## CoSc2 (I4/mcm)
optB88-vdW results
average volume per atom: 18.2 Å^3/atom
measured: volume 19.04 Å³/atom (diffraction)

## B1 KBr
B3LYP results
unit-cell edge length a: 6.743 Å
measured: a = 6.578 Å (NaCl structure, x-ray diffraction)

## zero-dimensional perovskite Cs4PbBr6 (R-3c)
hybrid DFT (HSE06) results
remark: the highest of several in any direction
longitudinal optical phonon frequency at the Γ point: 123 cm^-1

## α-Dy
DFT (PBEsol) results
elastic stiffness coefficient c33: 89.1 GPa
elastic stiffness coefficient c44: 24.5 GPa
elastic stiffness coefficient c66: 26.6 GPa
measured: C33 78.71 GPa (α, hcp, single crystal, 298 K, adiabatic), C44 24.27 GPa (α, hcp, single crystal, 298 K, adiabatic), C66 26.4 GPa (hexagonal, single crystal, 4.2 K)

## NiLu (Pnma)
revPBE results
unit-cell edge length a: 7.020 Å
lattice parameter b: 4.090 Å
length of lattice vector c: 5.400 Å

## chalcopyrite GaCuSe2
HSE06+D3 results
polycrystalline shear modulus G: 31.7 GPa
isotropic modulus of elasticity E: 83.3 GPa
isotropic Poisson's ratio: 0.314
elastic stiffness coefficient c11: 100 GPa
elastic stiffness coefficient c12: 60.9 GPa
elastic stiffness coefficient c13: 62.4 GPa

## Sn3Ce (Pm-3m)
optB88-vdW results
average volume per atom: 26.6 Å^3/atom
measured: volume 26.14 Å³/atom (diffraction)

## rhombohedral B4C (R-3m)
vdW-DF-cx results
formation energy: -0.04 eV per atom
measured: formation enthalpy -71 kJ/mol (298 K)